Simulation summary

| formula | symmetry | case | lab value | theory | remark | result |
|---|---|---|---|---|---|---|
| ionization of the monoanion [Ge(C₂O₄)(OH)₃(H₂O)]⁻ to the dianion [Ge(C₂O₄)(OH)₄]²⁻ and H⁺ in aqueous media | - | ligand, in any protonation state: oxalate | - | DLPNO-CCSD(T)/CBS//B3LYP-D4 plus ωB97M-V/SMD solvation with no outer waters and a literature proton hydration energy | the same calculation in ωB97M-V/SMD missed its lab check; the method's mean absolute error on like measurements is 4.4 log units | −log Ka at 25 °C 8.5 |
| CaNi₂Si | P6₃/mmc | r²SCAN geometry | - | HSE06 hybrid DFT | - | G/A (ballistic) across (0001) 0.353 ×10¹⁵ S/m²; G/A (ballistic) across (101̄0) 0.866 ×10¹⁵ S/m²; G/A (ballistic) across (112̄0) 0.858 ×10¹⁵ S/m²; G/A (ballistic) across (101̄1) 0.827 ×10¹⁵ S/m² |
| monoclinic zirconium dioxide | - | B_{O}, 4e Wyckoff site, 3 Zr + 1 O neighbours, mean distance 2.21 Å, chemical potentials set to the elemental phases | - | r2SCAN with HSE06 band edges | an unsure finite-size correction; not checked against measurements | formation energy with the Fermi level at midgap 3.66 eV; favored charge state for the Fermi level at the gap center 5 e |
| TiCl₄ adsorbed on a fluorinated α-Al₂O₃(11̄02) surface bearing 8.2 terminal F/nm² and 8.2 bridging F/nm² | - | molecular adsorbate, areal density 0.82 nm⁻² | - | rev-vdW-DF2//r2SCAN+rVV10 | not checked against measurements; the surface is metastable, as it has a lower form; at best metastable, as a reacted form is lower in r2SCAN+rVV10; a bond of the surface opens | adsorption energy, defined as E(adsorbate/surface) − E(surface) − E(free adsorbate) -1.30 eV |
| W (tungsten) | Im3̄m | sheared along [1̄1̄1] on (123), cell otherwise free to relax | - | r2SCAN meta-GGA | - | true stress in shear at 19.2% strain 18.7 GPa; true stress in shear at 21% strain 17.9 GPa |
| gas-phase reaction [Hf(NCO)4]2 → 2 Hf(NCO)4 | - | - | - | r2SCAN-D4//PBE0-D3(BJ) | not checked against measurements | dissociation enthalpy at 298 K 86.6 kJ/mol |
| Li–Pt pair (neutral atoms, isolated) | - | lowest-lying state found, unrestricted orbitals | - | scalar-relativistic r2SCAN | - | difference between the numbers of majority- and minority-spin electrons at 1.5 Å 1; difference between the numbers of majority- and minority-spin electrons at 1.6 Å 1; difference between the numbers of majority- and minority-spin electrons at 1.8 Å 1 |
| amorphous SiO2 on amorphous InGaZnO4 | - | O atom (bonded to 1 Si at 1.64 Å and 2 In at 2.15 to 2.23 Å; 3.2 Å from the defect's centre; 0.1 Å into the amorphous InGaZnO4 from the interface) at an O vacancy with added N (charge +3; spin moment 2 μB; 0.2 Å into the amorphous InGaZnO4 from the interface) in a stack | - | PBEsol ΔSCF on HSE06 geometries | atoms' shifts narrowly missed their lab check; one small model of the interface; the mean of any spin-split line; includes a wider rearrangement of the stack; atoms move off their sites | O 1s BE shift vs. the same atom without the defect 1.37 eV |
| Ti (titanium) | P6₃/mmc | - | - | r2SCAN meta-GGA | - | bulk modulus from uniform scaling of the cell at fixed fractional coordinates 117 GPa |
| L12 ScGa₃ | Pm3̄m | - | a = 4.095 Å (diffraction) | r2SCAN meta-GGA | - | length of lattice vector a 4.073 Å |
| amorphous form of In₂O₃ | - | O atom (bonded to 4 In at 2.10 to 2.61 Å), pristine, quenched model 4 | - | r2SCAN with semicore states | such values missed their lab check; a learned potential made the glass | ¹⁷O quadrupolar coupling constant C_Q -3.50 MHz |
| graphite(0001) | - | one impact of a neutral 56 eV Ar atom, incident along the normal, aimed at a point 0.1 Å from the highest C atom, on a line that passes 0.10 Å from C at the top and 1.36 Å from C at the top, slab at 0 K | - | r2SCAN molecular dynamics | not checked against measurements; the total energy wasn't well conserved; one trajectory, not a mean | exit energy of the reflected Ar 5.62 eV; fraction of incident energy retained by the reflected Ar 10.0 % |